DFT results

Crystal & Symmetry & System & Theory & Remark & Result & measured \\
\hline
Mn$_{2}$SSe & R$\bar{3}$m & under biaxial strain of +3% in the (0001) plane & PBE & - & maximum local spin moment 4.160 Bohr magnetons; energy difference ΔE with respect to the unstrained lattice 12.40 meV atom⁻¹; mean in-plane stress (negative in compression) 3.603 GPa & - \\
perovskite RbMnF3 & Pm-3m & +2.4% biaxial strain in the (001) plane & PBE & - & maximum local spin moment 4.416 Bohr magnetons; energy difference ΔE with respect to the unstrained lattice 4.952 meV atom⁻¹; mean in-plane stress (negative in compression) 2.321 GPa & - \\
BaCa$_{2}$V$_{6}$O$_{15}$ & P1 & - & PBE+U & - & maximum local spin moment 1.010 Bohr magnetons & - \\
LaCoSi$_{2}$O$_{7}$ & Cmme & - & r2SCAN & - & maximum local spin moment 1.880 Bohr magnetons & - \\
MgMn$_{3}$Te$_{4}$ & P$\bar{4}$m2 & - & PBEsol & - & maximum local spin moment 4.043 Bohr magnetons & - \\
Mn$_{2}$As$_{3}$O$_{10}$ & P2$_{1}$/m & - & r2SCAN & - & maximum local spin moment 4.200 Bohr magnetons & - \\
Mg$_{3}$CoSi$_{2}$O$_{8}$ & Pmc2$_{1}$ & - & r2SCAN & - & maximum local spin moment 2.718 Bohr magnetons & - \\
VSnO4 & Pnc2 & - & r2SCAN0 & - & maximum local spin moment 1.019 Bohr magnetons & - \\
Mn$_{4}$Sb$_{2}$O$_{9}$ & Pbam & - & PBE+U & - & maximum local spin moment 4.250 Bohr magnetons & - \\
manganese phosphorus trisulfide (MnPS$_{3}$) & C2/m & +2.4% biaxial strain parallel to (001), zero out-of-plane strain & PBE & - & maximum local spin moment 4.128 Bohr magnetons & unstrained MnPS3 (C2/m): ordered moment 4.43 μB (for Mn, by neutron diffraction) \\
LaTiAl$_{2}$O$_{6}$ & I$\bar{4}$2m & 1.5 GPa & PBEsol & - & maximum local spin moment 1.034 Bohr magnetons & - \\
Na$_{4}$Mn$_{4}$PAs$_{3}$ & P4mm & - & PBEsol & - & maximum local spin moment 3.283 Bohr magnetons & - \\
Zr$_{4}$Cr$_{3}$N$_{7}$ & C2/m & -3% [100] uniaxial strain & HSE06 & - & maximum local spin moment 3.310 Bohr magnetons & - \\
rhombohedral Ti$_2$CoMgO$_6$ & No. 146 & +3.6% uniaxial strain along [1-100] & HSEsol & - & maximum local spin moment 2.705 Bohr magnetons & - \\
CoCu & Pm-3m & - & PBEsol & - & maximum local spin moment 1.407 Bohr magnetons & - \\
Ti$_{3}$VO$_{8}$ & Cmmm & under biaxial strain of +1.2% in the (001) plane & PBEsol & - & maximum local spin moment 0.817 Bohr magnetons; energy difference ΔE with respect to the unstrained lattice 2.982 meV atom⁻¹; mean in-plane stress (negative in compression) 4.319 GPa & - \\
Mg3MnO4 & C2/m & +1.5% uniaxial strain along [001] & LDA+U & - & maximum local spin moment 4.553 Bohr magnetons & - \\
Mn$_{2}$SeTe & P$\bar{6}$m2 & under biaxial strain of -1.6% in the (0001) plane & rev-vdW-DF2 & - & maximum local spin moment 3.896 Bohr magnetons & - \\
manganese(II) pyrophosphate (Mn$_{2}$P$_{2}$O$_{7}$) & C2/m & C2 before optimization & r2SCAN & not the ground state & maximum local spin moment 4.566 Bohr magnetons & - \\
Mn$_{3}$Fe$_{3}$C & Fd$\bar{3}$m & - & PBE & - & maximum local spin moment 2.330 Bohr magnetons & - \\
rutile-type iron(II) fluoride & - & in the unit cell of MnF$_{2}$ & r2SCAN & - & maximum local spin moment 3.698 Bohr magnetons & unstrained FeF2 (P42/mnm): ordered moment 4.05 μB (for Fe, at a low temperature) \\
double perovskite La$_{2}$CrFeO$_{6}$ & R$\bar{3}$ & -1.5% [1$\bar{1}$00] uniaxial strain & PBEsol & - & maximum local spin moment 3.759 Bohr magnetons; energy difference ΔE with respect to the unstrained lattice -0.701 meV atom⁻¹; uniaxial stress (tension positive) -0.268 GPa & - \\
Co$_{3}$InAlO$_{6}$ & Cm & - & r2SCAN & - & maximum local spin moment 2.600 Bohr magnetons & - \\
Hg3V5O14 & P31m & - & r2SCAN & - & maximum local spin moment 0.400 Bohr magnetons & - \\
Y$_{10}$NiCd$_{3}$ & P6$_{3}$/mmc & - & PBE & - & maximum local spin moment 0.000 Bohr magnetons & - \\
NiCdTi$_{2}$O$_{6}$ & R3 & - & PW91 & - & maximum local spin moment 1.531 Bohr magnetons & - \\
BaCoSO & Cmcm & alternating spin-up and spin-down (001) planes & PBE & - & maximum local spin moment 1.984 Bohr magnetons & BaCoSO (orthorhombic, BaZnSO type, Cmcm): ordered moment 2.75 μB (for Co, neutron powder diffraction) \\
Bi$_{2}$FeAlO$_{6}$ & R3 & +2% [0001] uniaxial strain & PBE & - & maximum local spin moment 3.711 Bohr magnetons; energy difference ΔE with respect to the unstrained lattice 1.830 meV atom⁻¹; uniaxial stress (tension positive) 2.736 GPa & - \\
CaAgCrF6 & P-31c & - & PBE+U & - & maximum local spin moment 2.910 Bohr magnetons & - \\
Ca3MnVO6 & R-3c & - & PBE+U & - & maximum local spin moment 4.540 Bohr magnetons & - \\
Nb$_{4}$MnS$_{8}$ & P6$_{3}$/mmc & - & HSEsol & not the ground state & maximum local spin moment 3.908 Bohr magnetons & Mn0.25NbS2 (alloy): ordered moment 3.4 μB (for Mn, 4.2 K) \\
CrMnSe$_{2}$ & P4/mmm & - & HSE06 & - & maximum local spin moment 4.541 Bohr magnetons & - \\